Compound, Space group, System, Method, V/N [A^3/atom], experimental value
orthorhombic Ta2O5, No. 65, -1% biaxial strain in the (001) plane, DFT (PBEsol), 14, unstrained Ta2O5 (Pmmm): volume = 12.73 Å³/atom (diffraction)
tetragonal CeCuOTe, No. 129, -, DFT (PBEsol), 19, -